Computed values

compound	symmetry	case	functional	result	lab value
CaSnO3	Amm2	-	LDA	density 5.318 g/cm3; ⟨dNN⟩ 2.051 Å; a-axis lattice constant 3.980 Å; unit cell dimension b 5.618 Å; cell length c 5.776 Å; min. NN distance for Sn 1.985 Å	CaSnO3 (perovskite type, Pnma): density 5.572 g/cm³ (X-ray cell volume)
BaFe2P2	I4/mmm	-	rev-vdW-DF2	atomic volume 18 A^3/atom	volume 18.35 Å³/atom (diffraction)
zinc-blende SiGe	F-43m	-	GFN1-xTB (tight binding)	atomic volume 23 A^3/atom	-
ordered AlP0.25As0.5Sb0.25	Pmm2	+2.4% uniaxial deformation along [100], cell otherwise fixed	PBEsol	lowest ω_opt(Γ) (< 0 if imaginary) 68.06 cm-1	-